Calculated properties

formula  space group  case  method  Debye temperature (elastic) [K]  measured
GeHfN₂  P4/mmm  -  DFT (PBEsol)  425.0  -
Sn3Si5Ge8  Pmm2  -  PET-MAD-S 1.6 (machine-learned potential)  328.9  -
MoP  I4₁md  -  DFT (PBEsol)  552.7  MoP (hexagonal WC-type, P-6m2): Debye temperature 573 K (single crystal, calorimetric, specific heat)
As₃In₅P₂  Imm2  -  GFN1-xTB (tight binding)  205.5  -
In2GaAlSb4  Pm  -  PET-OMAD-S (machine-learned potential)  208.7  -
Cu₂InO₄Sc  C2/m  -  DFT (PBEsol)  374.8  -
Cd₂S₃SeZn₂  P3m1  -  r2SCAN meta-GGA  255.3  -
Pb2SnTiO6  P4mm  -  DFT (PBEsol)  351.7  -
bcc Fe  -  -  DFT (PBEsol)  516.3  Debye temperature 467 K (α, bcc)
Ba2ScTaO6  P4/mmm  -  AM05  525.0  -
As₅In₆P  Cm  -  MACE-MPA-0 (machine-learned potential)  222.2  -
AgS₂V  C2/m  -  MACE-MPA-0 (machine-learned potential)  312.2  -
Li2RhAl  F-43m  -  DFT (PBEsol)  415.2  -
AlBaSn  P-6m2  -  DFT (PBEsol)  255.8  -
Ge₃Si₃Sn₂  Pm  -  PET-OMAD-S (machine-learned potential)  300.8  -
Ag3SI  R3  -  r²SCAN+D4  154.8  -
As₃Ga₄P  Pmm2  -  PET-MAD-S 1.6 (machine-learned potential)  341.4  -
half-Heusler MnPdSb  -  -  DFT (PBEsol)  223.0  -
As₂Ga₂InP  Imm2  -  PET-OMat-S (machine-learned potential)  301.3  -
AgSe₂Tl  R3m  -  PET-OMat-S (machine-learned potential)  136.5  -
InGa2N3  P3m1  -  DFT-LDA  509.1  -
C40 Si₂Ta  P6₂22  -  PET-OMAD-S (machine-learned potential)  504.9  Debye temperature 552 K (from elastic constants by resonant ultrasound spectroscopy)
AlAs₂Ga  P3m1  -  DFT-LDA  360.2  -
C₂TaV  P-6m2  -  DFT (PBEsol)  573.5  -
AlN₄Sc₃  Pmmm  -  DFT (PBEsol)  926.9  -
CoFe  P-6m2  -  r2SCAN meta-GGA  620.1  -
In3Ga2AlN6  Cm  -  PET-MAD-S 1.6 (machine-learned potential)  501.4  -
BaPd2P2  I4/mmm  started as I4/mmm  MACE-MPA-0 (machine-learned potential)  273.2  -
BSb  P63mc  -  DFT (PBE)  469.7  -
AsAuClGa  I2₁2₁2₁  -  DFT (PBE)  170.6  -
ScGa2Al3N6  P3m1  -  r2SCAN meta-GGA  693.1  -
In₄PSb₃  Pmm2  -  r2SCAN meta-GGA  221.3  -